Benchmark for eveite Mn2(AsO4)(OH)

### Density
| source | value | notes |
|---|---|---|
| r2SCAN+U | 3.74 g/cm³ | calculated |
| measured | 3.76 g/cm³ | eveite, specific gravity of mineral |
| measured | 3.73 g/cm³ | eveite, X-ray density |
| measured | 3.67 g/cm³ | eveite |

### Volume
| source | value | notes |
|---|---|---|
| r2SCAN+U | 13.1 Å³/atom | calculated |
| measured | 13.04 Å³/atom | 293 K, diffraction |